First-principles data

rhombohedral GeMg2O6Si [R3, rhombohedral], biaxial ε∥ = +2%, (0001) plane
functional: PBEsol
lattice constant a: 4.959 Å
lattice constant c: 13.52 Å
density: 4.243 g/cm³
mean distance to the nearest neighbour: 1.872 Å
shortest distance from Si to its first shell of neighbours: 1.794 Å
longest distance from Si to its first shell of neighbours: 1.860 Å

AuSb2GaTe5 [P-3m1], P-3m1 order with 33% unlike pairs
functional: rVV10
density of states within about 0.4 eV of the Fermi level: 0.439 states/eV per atom
energy relative to the P3m1 order: -0.174 meV/atom

orthorhombic CoCsF7Hf [Cmcm, orthorhombic]
functional: PBE+U
theoretical gap between filled and empty bands at the mesh's k-points, which can be wider than the band gap (0 if under 0.1 eV): 3.21 eV

monoclinic Hg6SeTe5 [Cm, monoclinic]
functional: PBEsol
lattice constant a: 7.902 Å
lattice constant b: 13.69 Å
lattice constant c: 7.913 Å
density: 7.904 g/cm³
mean distance to the nearest neighbour: 2.756 Å
β of the conventional cell: 109.5 °

hexagonal Al3C3In [P-6m2, hexagonal]
functional: PET-MAD-S 1.6 (machine-learned potential)
lowest optical phonon at the zone centre (negative if imaginary): 94.02 cm⁻¹

monoclinic Ga5N6Y [P2/m, monoclinic]
functional: PET-OMAD-S (machine-learned potential)
volume: 10.3 Å³ per atom

cubic AsAuCs2F6 [Fm-3m, cubic]
functional: PBEsol
volume: 18.5 Å³ per atom

orthorhombic Al3Mg [Cmmm, orthorhombic], biaxial ε∥ = -1.5%, (001) plane
functional: PBE+D4
density of states within about 0.2 eV of the Fermi level: 0.349 states/eV per atom
mean in-plane stress, positive in tension: -2.220 GPa

monoclinic GeNiPd3Si3 [Pm, monoclinic]
functional: PET-OMat-S (machine-learned potential)
lowest optical phonon at the zone centre (negative if imaginary): 93.32 cm⁻¹

rhombohedral Co8NbTi3 [R3m, rhombohedral], biaxial ε∥ = +3%, (11-20) plane
functional: PBEsol
lattice constant a: 4.739 Å
lattice constant c: 23.50 Å
density: 7.921 g/cm³
longest distance from Nb to its first shell of neighbours: 2.964 Å
strain normal to the (11-20) plane: -2.049 %

trigonal CGeSiSn [P3m1, trigonal], P = 1 GPa
functional: LDA
density of states within about 0.2 eV of the Fermi level: 0.180 states/eV per atom

tetragonal LaMgO4Sc [I4mm, tetragonal]
functional: PBE
volume: 12.7 Å³ per atom

trigonal Cd2P2Sr [P-3m1, trigonal]
functional: LDA
energy of formation: -0.66 eV per atom

Ti3Ni3Ga2B [Amm2], +2% biaxial strain in the (001) plane
functional: SevenNet-l3i5 (machine-learned potential)
remark: doubtful: it relaxed to a cell whose proportions differ from the given one's by over 8%
volume: 13.3 Å³ per atom

SC16 AsGa [Pa-3, cubic], P = 2 GPa
functional: revPBE
remark: doubtful; without LO-TO splitting
top optical phonon: 243 cm⁻¹
measured: AsGa (F-43m) at ambient pressure: highest zone-centre phonon = 269 cm⁻¹ (far-infrared ellipsometry)

cubic HfRh3 [Pm-3m, cubic], P = 5 GPa
functional: PBEsol
theoretical band gap: 0.00 eV
measured: HfRh3 (Cu3Au type, Pm-3m) at ambient pressure: band gap = 0 eV (a metal, no gap)

tetragonal MgO4Sn3 [P4mm, tetragonal], P = 1 GPa
functional: HSE06@PBE
theoretical smallest direct gap: 2.438 eV

Ti [Fm-3m]
functional: revPBE
density of states within about 0.2 eV of the Fermi level: 1.761 states/eV per atom
mean Fermi velocity: 3.260 10⁵ m/s
shear modulus (Hill average): 36.81 GPa
Young's modulus (Hill average): 98.90 GPa
elastic constant C11: 128.5 GPa
elastic constant C12: 93.49 GPa
measured: Ti (hcp): Young's modulus = 116 GPa (average); Ti (hexagonal, P63/mmc): shear modulus = 44 GPa

wurtzite AsIn [P63mc, hexagonal]
functional: GFN1-xTB (tight binding)
volume: 28.1 Å³ per atom
measured: AsIn (F-43m): volume = 27.79 Å³/atom (diffraction)

wurtzite MgSe, biaxial ε∥ = +4.5%, (11-20) plane
functional: PBEsol
volume: 27.4 Å³ per atom

trigonal Co2Pd [P-3m1, trigonal], biaxial ε∥ = -2%, (0001) plane
functional: MEAM (force field)
volume: 12.2 Å³ per atom

monoclinic Ge5P8Si [Pm, monoclinic]
functional: LAK
remark: doubtful: the gap is so narrow that the bands may be inverted
mean electron mass: 0.35 electron masses

cubic Cr3Os [Pm-3n, cubic]
functional: PBE
volume: 12.5 Å³ per atom
measured: volume = 12.79 Å³/atom (diffraction)

BaSrZrTiO6 [Pmm2]
functional: PBEsol
lowest optical phonon at the zone centre (negative if imaginary): 72.28 cm⁻¹